Computed values

With DFT (PBE), we obtain for a neutral F interstitial in MgZn3O4 (space group Pm-3m) (32-atom cell) a total magnetization of the cell of 1 μ_B and a largest on-site spin moment of 0.433 μ_B.
With DFT (PBEsol), we obtain for the (010) surface of Rb2CaHfSe4 (space group C2/m) (4.0 Å film) a surface energy per unit area of 0.28 J/m2.
Calculations on a neutral N vacancy (next to 1 Al and 3 Ga) in GaAl2N3 (space group P63mc) (48-atom cell) with DFT-LDA (remark: doubtful) yield a total magnetization of the cell of 0.126 μ_B and a largest on-site spin moment of 0.017 μ_B.
With PBE+D3(BJ), we obtain for a sheet of W2SSe3 (space group P2/m) (1 layer) (remark: doubtful) an ionization energy of 5.34 eV.
Calculations on a sheet of tetragonal FeTe (space group P4/nmm) (2 layers) with DFT (PBE) yield a work function of 4.22 eV. Experimentally, FeTe (P4/nmm) has a work function of 4.43 eV (film, 10 layers, (001) face, UPS).
With DFT (PBE), we obtain for the (11-20) surface of Hg2ZnS2Se (space group P3m1) (6.2 Å film) an ionization energy of 5.68 eV.
With DFT (PBE), we obtain for the (010) facet of monoclinic ordered GeS₀.₅Te₀.₅ (space group Cm) (17.9 Å film) an ionization energy of 4.62 eV.
With DFT (PBE), we obtain for a neutral O vacancy (site 1 of 3) in GeSi2O6 (space group C2) (36-atom cell) a mean outward displacement of first-shell atoms from the defect site of -0.286 Å and a maximum host-atom displacement Δr_max of 0.426 Å.
With r2SCAN meta-GGA, we obtain for a Sn-for-Ge substitution (site 1 of 2) in monoclinic Ge₂Pd₃PtSi₂ (space group Pm) (25% Sn) an average DOS within approximately ±0.4 eV of the Fermi level of 0.261 states/eV per atom.
Calculations on a Fe-for-Mo substitution in hexagonal ordered W₀.₅Mo₀.₅S₂ (space group P-6m2) (1 in 4) with MACE-MPA-0 (machine-learned potential) (remark: doubtful: it includes the strain energy of another functional's geometry) yield an energy of substitution of 2.38 eV.
With WC, we obtain for the (10-10) facet of hexagonal ZrN (zirconium mononitride) (space group P6₃/mmc) (8.3 Å film) an average DOS within approximately ±0.2 eV of the Fermi level of 0.364 states/eV per atom.
With SevenNet-l3i5 (machine-learned potential), we obtain for bcc Fe (space group Im-3m) a V/N of 11.5 A^3/atom. Experiment gives it a volume of 11.64 Å³/atom (10 K, diffraction).